DFT results

HSEsol gives monoclinic SrCF [No. 12] (-4.5% biaxial strain in the (001) plane) a computed minimum direct energy gap of 5.247 eV. PBEsol0 gives tetragonal Be₄MgTe₅ [No. 119] a computed minimum direct energy gap of 3.405 eV and a median optical excitation energy of 6.599 eV. HSE12s predicts that Cu2HgSnS4 [I-4] has a computed minimum direct energy gap of 0.867 eV. In the lab, Cu2HgSnS4 (I-42m) shows a band gap of 0.83 eV (powder, UV/Vis/NIR diffuse reflectance). HSE06 predicts that orthorhombic Na₃TaSe₃Te [No. 36] has a computed minimum direct energy gap of 1.954 eV. HSEsol gives Föppl-structure lithium peroxide (started as P63/mmc) a computed minimum direct energy gap of 4.262 eV. In the lab, LiO (P63/mmc) shows an optical gap of 3.0 eV (powder, 295 K, UV/Vis diffuse reflectance). HSE06+D3 gives triclinic Hf₃PtSe₈ [No. 1] (-3% biaxial strain in the (001) plane, other dimensions held) a computed minimum direct energy gap of 0.980 eV, an elastic strain energy of 12.01 meV atom⁻¹ and an average in-plane stress (σ_xx + σ_yy)/2 (tensile > 0) of -2.773 GPa. N12-SX predicts that monoclinic Ag₄SiGeS₆ [No. 8] (at 8 GPa) has a computed minimum direct energy gap of 1.815 eV. mBJ predicts that In4BAs3Sb2 [Cm] has a computed minimum direct energy gap of 0.232 eV. LDA predicts that monoclinic C₂₂H₁₈B₂ [No. 14] (at 8 GPa) has a computed minimum direct energy gap of 1.757 eV. HSE06 predicts that trigonal FeC₆Ge₂N₆ [No. 147] (at 1 GPa) (remark: doubtful: the cells may differ in a second way, such as a distortion that only some of them made, so their differences needn't come from the stated change) has a computed minimum direct energy gap of 5.255 eV. GGA-PBEsol gives Na2PbSiSe4 [I-42m] a computed minimum direct energy gap of 2.161 eV. DD-r2SCANH gives tetragonal HfOSe [No. 129] (-1.5% biaxial strain in the (110) plane) a computed minimum direct energy gap of 1.607 eV. GW (G₀W₀@HSE06) predicts that monoclinic PbSnS₂ [No. 11] has a computed minimum direct energy gap of 1.254 eV. HSE06 predicts that monoclinic HgSb₂SeSCl₂ [No. 8] (+2% biaxial strain in the (100) plane, other dimensions held) has a computed minimum direct energy gap of 2.005 eV. TASK gives monoclinic C₄O₂S₄ [No. 14] a computed minimum direct energy gap of 3.321 eV. SCAN predicts that tetragonal Ca₃Ga₂O₆ [No. 139] (+2% uniaxial strain along [100]) has a computed minimum direct energy gap of 2.946 eV. mTASK gives monoclinic C₁₆H₁₁BrO [No. 14] (at 1.5 GPa) a computed minimum direct energy gap of 2.411 eV. HSE06 predicts that tetragonal Cu₂GaAlS₄ [No. 82] has a computed minimum direct energy gap of 2.645 eV and a directionally averaged hole effective mass (harmonic mean) of 0.614 m₀. PBE0-1/3 predicts that rhombohedral ZnCd₃TeSe₃ [No. 160] has a computed minimum direct energy gap of 2.632 eV. HSE06 gives orthorhombic scandium oxide [No. 61] a computed minimum direct energy gap of 5.813 eV. When Sc2O3 (Ia-3) is measured, the band gap is 6.3 eV. GW (G₀W₀@r2SCAN) predicts that monoclinic Ba₃In₂As₂P₂ [No. 8] (+1.5% biaxial strain in the (001) plane) has a computed minimum direct energy gap of 1.095 eV. r2SCAN50 gives trigonal Cu₂C₂N₂SeO [No. 156] a computed minimum direct energy gap of 3.554 eV. GW (G₀W₀@HSE06) predicts that monoclinic K₂BiSbO₄ [No. 5] has a computed minimum direct energy gap of 3.422 eV. HSE06 gives tetragonal La₂P₄O₈BrCl [No. 139] a computed minimum direct energy gap of 1.174 eV.